DFT results

Crystal, Symmetry, Case, Functional, Result, observed
LiMgN, F-43m, -, GGA-PBEsol, VRH Poisson's ratio 0.176; polycrystalline P-wave velocity 9.371 km s⁻¹; transverse sound velocity vt of the polycrystalline aggregate 5.877 km s⁻¹; Debye temperature derived from elastic moduli 888.4 K, -
rock-salt KI, -, P = 2 GPa, GGA-PBEsol, VRH Poisson's ratio 0.342, KI (Fm-3m) at ambient pressure: Poisson's ratio 0.29 (isotropic average of measured elastic constants)
Ag, -, -, PET-OMAD-S (machine-learned potential), VRH Poisson's ratio 0.339; polycrystalline P-wave velocity 3.930 km s⁻¹; transverse sound velocity vt of the polycrystalline aggregate 1.941 km s⁻¹; Debye temperature derived from elastic moduli 254.3 K, "Poisson's ratio 0.38 (298 K), longitudinal speed of sound 3650 m/s, or 3.65 km/s (298 K), transverse speed of sound 1590 m/s (from measured elastic properties), Debye temperature 225 K (fcc)"
orthorhombic PtAg₃, #47, -, GGA-PBEsol, VRH Poisson's ratio 0.368; polycrystalline P-wave velocity 3.986 km s⁻¹; transverse sound velocity vt of the polycrystalline aggregate 1.824 km s⁻¹; Debye temperature derived from elastic moduli 242.3 K, -
trigonal ZrSiC₂, #156, +2.4% uniaxial deformation along [11-20], GGA-PBEsol, VRH Poisson's ratio 0.347; polycrystalline P-wave velocity 7.169 km s⁻¹; transverse sound velocity vt of the polycrystalline aggregate 3.471 km s⁻¹; Debye temperature derived from elastic moduli 490.6 K, -
cubic AlP, -, -, GGA-PBEsol, VRH Poisson's ratio 0.275; Vickers hardness (empirical model) 6.948 GPa; polycrystalline P-wave velocity 7.931 km s⁻¹; transverse sound velocity vt of the polycrystalline aggregate 4.422 km s⁻¹; Debye temperature derived from elastic moduli 536.0 K, "Knoop hardness 500 kgf/mm² (zincblende), Debye temperature 687 K (300 K)"
rock-salt NaH, -, -, GGA-PBEsol, VRH Poisson's ratio 0.170; polycrystalline P-wave velocity 5.955 km s⁻¹; transverse sound velocity vt of the polycrystalline aggregate 3.756 km s⁻¹; Debye temperature derived from elastic moduli 513.6 K, -
MgO, -, -, GGA-PBEsol, VRH Poisson's ratio 0.187; polycrystalline P-wave velocity 9.611 km s⁻¹; transverse sound velocity vt of the polycrystalline aggregate 5.964 km s⁻¹; Debye temperature derived from elastic moduli 930.0 K, "Poisson's ratio 0.18 (295 K, Voigt-Reuss-Hill average of measured elastic constants), longitudinal speed of sound 9.68 km/s (periclase, 298 K, isotropic average from elastic moduli), transverse speed of sound 6.041 km/s, Debye temperature 941 K (periclase, single crystal, 298 K, from elastic constants)"